Calculated properties

Formula & Symmetry & Case & lab value & Functional & Remark & Result \\
\hline
Ti5Nb & Pmm2 & - & - & DFT (PBEsol) & - & computed band gap 0.00 eV \\
Al2SbAs & F-43m & - & - & DFT (PBEsol) & - & hole conductivity effective mass (directional harmonic mean) 0.184 mₑ; relative energy vs. P-4m2 ordering 6.870 meV per atom \\
ordered In0.25Ga0.75Se & P3m1, #156 & - & - & PBE+D3(BJ) & - & frequency of the lowest Γ-point optical mode (negative values denote imaginary frequencies) 19.58 1/cm \\
YFeO3 & P63/mmc & +4.5% biaxial strain in the (0001) plane & YFeO3 (Pnma): band gap 2.6 eV (n-type) & HSE06 hybrid DFT & not the ground state & computed band gap 2.01 eV \\
BaPbHf2O6 & Pmm2 & - & - & MACE-MPA-0 (machine-learned potential) & - & frequency of the lowest Γ-point optical mode (negative values denote imaginary frequencies) 28.65 1/cm \\
CdMnZnS3 & Imm2, #44 & - & - & DFT-LDA & not the ground state & computed band gap 0.34 eV \\
lithium auride (LiAu) & I4_1/amd, #141 & - & - & PET-OMat-S (machine-learned potential) & - & energy relative to the CsCl-type phase 43.75 meV per atom \\
Ni2Zn2SbAs & P4mm & - & - & optB88-vdW & - & average DOS within approximately ±0.2 eV of the Fermi level 0.450 states/eV per atom \\
ScPbSe2I & I-4m2, #119 & - & - & DFT (PBEsol) & without LO-TO splitting & top zone-centre optical mode 245 1/cm \\
W3CrO12 & Cm, #8 & at 5 GPa & - & r2SCAN meta-GGA & - & V/N 13.3 A^3/atom \\
ZnO & P63mc & - & ZnO (hexagonal, P63mc): electron mass 0.27 m_e (300 K) & DFT-LDA & - & CBM effective mass 0.11 mₑ \\
In2GaAs3 & P3m1, #156 & - & - & HSE06 hybrid DFT & - & computed smallest direct gap 0.347 eV \\
SrPbTi2O6 & P4/mmm & - & - & r2SCAN meta-GGA & doubtful & CBM effective mass 0.67 mₑ \\
calcium monosilicide (CaSi) & F-43m, #216 & - & - & MACE-MPA-0 (machine-learned potential) & - & ΔE relative to Cmcm 1241 meV per atom \\
ordered NbWS0.5Se3.5 & Pm, #6 & +2% biaxial strain in the (001) plane & - & PBE+D3(BJ) & - & V/N 20.8 A^3/atom \\
Si2GeO6 & C2, #5 & - & - & mBJ & - & CBM effective mass 0.65 mₑ \\
In3GaAl2N6 & Cm & - & - & MACE-MPA-0 (machine-learned potential) & - & V/N 13.3 A^3/atom \\
monoclinic WO3 & P21/c & +1.2% shear strain between [010] and [100] & - & DFT (PBEsol) & doubtful: the cells may differ in a second way, such as a distortion that only some of them made, so their differences needn't come from the stated change & hole conductivity effective mass (directional harmonic mean) 1.931 mₑ; energy relative to the unstrained structure 1.633 meV per atom; shearing stress 0.897 GPa \\
diniobium pentoxide (Nb2O5) & P2/m, #10 & - & Nb2O5 (C2/c): volume 11.91 Å³/atom (diffraction) & r2SCAN+rVV10 & - & V/N 13.7 A^3/atom \\
TiPtIr2Si4 & Pm, #6 & +3% uniaxial strain along [001] & - & PET-MAD-S 1.6 (machine-learned potential) & - & V/N 15.1 A^3/atom \\
CsCl-type ruthenium monosilicide & Pm-3m, #221 & - & - & DFT (PBE) & - & average DOS within approximately ±0.2 eV of the Fermi level 0.128 states/eV per atom \\
NiBi2 & P31m & on the lattice of PtBi2 & - & WC & - & computed band gap 0.00 eV \\
ordered HgS0.75Se0.25 & P3m1, #156 & - & - & SevenNet-l3i5 (machine-learned potential) & - & elastic modulus C44 11.25 GPa; Poisson's ratio (Voigt–Reuss–Hill average) 0.374; longitudinal sound velocity vl (polycrystalline) 2.972 km s⁻¹; transverse sound velocity vt of the polycrystalline aggregate 1.332 km s⁻¹; θD^el 147.3 K \\
Ga3B3N5Sb & P3m1, #156 & - & - & SCAN & - & average DOS within approximately ±0.4 eV of the Fermi level 0.070 states/eV per atom \\
W3Mo3PtAg & Pmmm, #47 & - & - & EAM (force field) & - & V/N 17.1 A^3/atom \\
Nb3AlCN3 & Pmm2 & - & - & rSCAN & - & average DOS within approximately ±0.2 eV of the Fermi level 0.325 states/eV per atom \\
Ti2Pt2SiGe & P-4m2 & -1.2% uniaxial strain along [100] & - & DFT (PBEsol) & - & V/N 16.9 A^3/atom \\
ScIrAs & P-62m, #189 & - & - & PET-MAD-S 1.6 (machine-learned potential) & - & arithmetic mean of the Voigt and Reuss shear moduli 65.17 GPa; Young's modulus (Voigt–Reuss–Hill average) 171.5 GPa; elastic modulus C11 253.4 GPa; elastic modulus C12 105.4 GPa; elastic modulus C13 109.3 GPa; elastic modulus C33 241.3 GPa \\
aluminium nitride (AlN) & - & +1% biaxial strain in the (0001) plane & AlN (F-43m): highest zone-centre phonon 646 cm⁻¹ (film, infrared spectroscopic ellipsometry) & r2SCAN meta-GGA & without LO-TO splitting & top zone-centre optical mode 732 1/cm \\
FeMn3Zn4 & P4/mmm, #123 & +3% biaxial strain in the (001) plane, other dimensions held & - & DFT (PBE) & - & average DOS within approximately ±0.2 eV of the Fermi level 0.663 states/eV per atom; near-EF spin polarization -45.01 %; maximum local spin moment 3.019 μB \\
dhcp copper & - & - & - & AM05 & - & average DOS within approximately ±0.2 eV of the Fermi level 0.318 states/eV per atom; average Fermi velocity 10.07 10⁵ m/s \\
ordered Ge1.5Sn1.5N4 & R-3m, #166 & -2% biaxial strain in the (11-20) plane & - & HSE06@PBE & - & computed smallest direct gap 1.665 eV \\